First-principles data

Within PBE, Fe2Co2N (space group P4/mmm) (-0.8% biaxial strain in the (001) plane) is found to have a volume of 10.4 Å³ per atom.
Within rVV10, Co2NiIn (space group I4/mmm, tetragonal) ((001) in-plane biaxial strain of -1.2%) is found to have a volume of 13.3 Å³ per atom.
Cr3Ge (space group Pm-3n, cubic) (uniaxial strain ∥ [110]: -2%) was studied in PBE, where its volume equals 11.9 Å³ per atom.
KLaHf2O6 (space group I-42m, tetragonal) was studied in PBEsol, where its volume equals 13.4 Å³ per atom.
Within PBE, NaCrN2 (space group I-42d, tetragonal) is found to have a volume of 13.5 Å³ per atom.
In the lab, unstrained Zr3GeO8 (I-42m) shows a volume of 10.91 Å³/atom (diffraction). Within LDA, Zr3GeO8 (space group I-42m, tetragonal) ((001) in-plane biaxial strain of +1.6%) is found to have a volume of 10.8 Å³ per atom.
Cu4SbAs (space group P4mm, tetragonal) ((001) in-plane biaxial strain of +1.5%) was studied in PBE, where its volume equals 15.8 Å³ per atom.
In2B3N3As2 (space group R3m) was studied in rVV10, where its volume equals 13.5 Å³ per atom.
Within PBEsol, TlRbH2 (space group P4/mmm, tetragonal) is found to have a volume of 19.5 Å³ per atom.
As measured, unstrained InGaO3 (P63/mmc) has a volume of 11.42 Å³/atom (diffraction). Within PET-OMat-S (machine-learned potential), InGaO3 (space group R32, rhombohedral) ((0001) in-plane biaxial strain of +1.2%) is found to have a volume of 11.8 Å³ per atom.
Within Stillinger-Weber (force field), CdHgS2 (space group Cm, monoclinic) (uniaxial strain ∥ [100]: -0.5%) is found to have a volume of 24.9 Å³ per atom.
HfTiSi2 (space group P21/m) (-0.8% uniaxial strain along [100]) was studied in PBE, where its volume equals 16.0 Å³ per atom.